compound  symmetry  system  functional  remark  result  lab value
Sn₂Ta  Fddd  -  PBEsol  -  electronic density of states near the Fermi level (within about 0.4 eV) 0.507 states/eV per atom  -
MoFe3  Pm-3m  -  PBEsol  -  formation energy from the elements 0.0 eV/atom  -
CsOS₂V₂  P4/mmm  -  r2SCAN+D3(BJ)-ATM  -  volume 20 Å³ per atom  -
Fe₅Pt₃  I4/mmm  -  PBEsol  -  calculated energy gap 0.0 eV  -
Na2SrBe2F8  R-3m  +3.6% shear strain between [11-20] and [1-100]  PBEsol  doubtful: the cell's symmetry or starting geometry may have kept it from a lower structure  calculated energy gap 7.0 eV  -
C₁₆H₁₀ZnN₄S₄  C2  -  rVV10  -  orientationally averaged effective hole mass (harmonic average) 4.196 m₀  -
MgCd3Zn2Se6  Cm  -  PET-OMat-S (machine-learned potential)  -  Hill-averaged shear modulus G_H 18.16 GPa; isotropic Young's modulus in the Voigt–Reuss–Hill (VRH) scheme 48.28 GPa; Poisson's ratio from the Hill-averaged bulk and shear moduli 0.329; v_L (polycrystal) 3.813 km/s; transverse elastic wave velocity in the polycrystal 1.924 km/s; Debye temperature from elastic constants 213.4 K  -
ordered PbWS₁.₅Se₂.₅  P3m1  -  r2SCAN+rVV10  -  electronic density of states near the Fermi level (within about 0.4 eV) 0.497 states/eV per atom  -
La₄Pd₃Rh  P1̄  -2% (001) biaxial strain  r2SCAN  -  unit cell dimension a 7.309 Å; lattice constant b 7.324 Å; unit cell dimension c 8.101 Å; calculated density 8.194 g cm⁻³; mean NN distance 2.941 Å; shortest La–neighbor distance in the first coordination shell 2.923 Å  -
Ir₄Ni₃  I4/mmm  -  SOGGA  -  calculated energy gap 0.0 eV  -
Co₄Cu₃Ni₅  Pmm2  at 10 GPa  r2SCAN  -  magnetic moment 0.9 Bohr magnetons per atom  -
CCaSc₂Sn  P4/mmm  -  PBEsol  -  optical reflectance for 589 nm light 46.11 %; refractive index at 589 nm 3.665; extinction coefficient κ (λ = 589 nm) 2.333; refractive index at 193 nm 1.200; extinction coefficient κ (λ = 193 nm) 1.631  -
K2CAs2  C2/m  -  optB88-vdW  without LO-TO splitting  ω_max(Γ) 1056 cm^-1  -
COTe  R3m  -1% uniaxial strain along [11-20]  TASK  -  calculated energy gap 4.0 eV  -
MgPd₄Sn₂Sr  R3̄m  -  SevenNet-l3i5 (machine-learned potential)  without LO-TO splitting  ω_max(Γ) 312 cm^-1  -
C₂MgSiTi₄  P6̄m2  -  MS1  -  formation energy from the elements -0.6 eV/atom  -
CoIrNi₆  P4/mmm  -  r2SCAN  -  calculated density 11.16 g cm⁻³; mean NN distance 2.491 Å; unit cell dimension a 5.063 Å; unit cell dimension c 3.500 Å; average Ni-site bond length (12 nearest neighbors) 2.513 Å  -
Na2PbF2I4  I4/mmm  -  r2SCAN  -  electron band mass 0.29 m₀  -
Cl₂Ti  Fmm2  -0.5% (010) biaxial strain  LDA  -  strain energy 0.662 meV/atom; average in-plane normal stress (+ tensile, − compressive) -0.975 GPa  -
GaLiSe₄Sn  Ama2  -  PBEsol  -  formation energy from the elements -0.6 eV/atom  -
Co₆TaTi₅  Cmmm  at 20 GPa  PBEsol  -  volume 12 Å³ per atom  -
SrVF6  R-3m  spins alternating (10-11) planes  PBEsol  -  magnetic moment 0.0 Bohr magnetons per atom  -
ordered In₀.₈Ga₀.₂N  I4̄  -  AM05  -  calculated energy gap 0.0 eV  In0.8Ga0.2N (alloy, P63mc): band gap 0.98 eV (film, 10 K, photoluminescence)
Mg₂NY₆  Fm3̄m  -1.6% (001) biaxial strain  MACE-MPA-0 (machine-learned potential)  -  strain energy 2.553 meV/atom; average in-plane normal stress (+ tensile, − compressive) -0.999 GPa  -